Simulation summary

* rutile germanium(IV) oxide: HSE06@PBE calculated bandgap energy 3.91 eV [experiment: band gap 4.68 eV (rutile)]
* hexagonal La₅Sb₃ (space group P6₃/mcm): r2SCAN+D3(BJ) (remark: doubtful) density of states within about 0.4 eV of the Fermi energy 0.930 states/eV per atom
* trigonal Ge₂Ga₂Se₅ (space group P3̄m1): r2SCAN+rVV10 (remark: doubtful: it includes the strain energy of another functional's geometry) E_f -0.36 eV/atom
* wurtzite AlP (space group P63mc), +2% uniaxial strain along [11-20]: PET-OMat-S (machine-learned potential) strain energy E_s 3.149 meV atom⁻¹, uniaxial stress (+ tensile, − compressive) 2.384 GPa
* tetragonal FeCoNi (space group I4mm), biaxially strained by +1% in the (100) plane: EAM (force field) average volume per atom 11.3 Å³ per atom
* hexagonal HfSiC₂ (space group P6₃mc): TPSS m_e* 0.32 m0
* VCuBr2F (space group P2/m), at 5 GPa: r²SCAN average volume per atom 18.7 Å³ per atom
* β-quartz silicon(IV) oxide: DFT-LDA average volume per atom 13.5 Å³ per atom [experiment: volume 13.23 Å³/atom (diffraction)]
* monoclinic BiSb₃SeTe₅ (space group Cm), biaxially strained by -1.2% in the (100) plane: r2SCAN+D3(BJ) (remark: doubtful: the gap is so narrow that the bands may be crossed or inverted) calculated minimum vertical band gap 0.140 eV
* orthorhombic Ru₅Co₃Al₈ (space group Pmmm), [010]–[001] shear strain: +2.25%: PET-OMat-S (machine-learned potential) strain energy E_s 2.454 meV atom⁻¹, shear stress 2.701 GPa
* tetragonal YScAl₂O₆ (space group I4̄2m): GGA-PBE (remark: doubtful: it includes the strain energy of another functional's geometry) E_f -3.15 eV/atom
* ilmenite-type manganese metastannate: GGA-PBE calculated bandgap energy 0.00 eV
* In3PAsSb (space group Imm2): PBE+D3 calculated bandgap energy 0.00 eV
* tetragonal Ti₂TaRu₃ (space group P4/mmm): PET-OMAD-S (machine-learned potential) G_Hill 89.51 GPa, Young's modulus E in the Hill approximation 236.3 GPa, elastic tensor component C11 338.8 GPa, elastic tensor component C12 131.9 GPa, elastic tensor component C13 173.3 GPa, elastic tensor component C33 342.3 GPa
* Ga3AlAs3Sb (space group Cm): GGA-PBEsol E_f -0.27 eV/atom
* BaSi2 (space group P6/mmm), at 2 GPa: GGA-PBEsol density of states within about 0.2 eV of the Fermi energy 0.549 states/eV per atom
* Hf₂Ti₂S₄TeSe₃, sheet: r²SCAN calculated bandgap energy 0.21 eV
* cubic AlSb (aluminium antimonide) (space group F4̄3m), under biaxial strain of +3% in the (110) plane, other dimensions fixed: PET-MAD-S 1.6 (machine-learned potential) strain energy E_s 19.58 meV atom⁻¹, half-trace of the in-plane stress tensor (compression negative) 3.337 GPa
* monoclinic Li₅ZrP₃ (space group C2/c): GGA-PBE calculated minimum vertical band gap 0.943 eV
* Ba3ZrPb2O9 (space group P4/mmm): DFT-LDA (remark: doubtful) density of states within about 0.4 eV of the Fermi energy 0.080 states/eV per atom
* InBi2FeO6 (space group R3): PET-OMat-S (machine-learned potential) bulk modulus K 99 GPa
* tetragonal Sn₂HfTiO₆ (space group P4/mmm): GGA-PBEsol average volume per atom 12.8 Å³ per atom
* SnGe (space group P63mc), -0.8% uniaxial strain along [11-20]: PET-OMat-S (machine-learned potential) strain energy E_s 0.474 meV atom⁻¹, uniaxial stress (+ tensile, − compressive) -0.591 GPa
* La2Ag4InGa (space group R-3m): DFT-LDA density of states within about 0.2 eV of the Fermi energy 0.371 states/eV per atom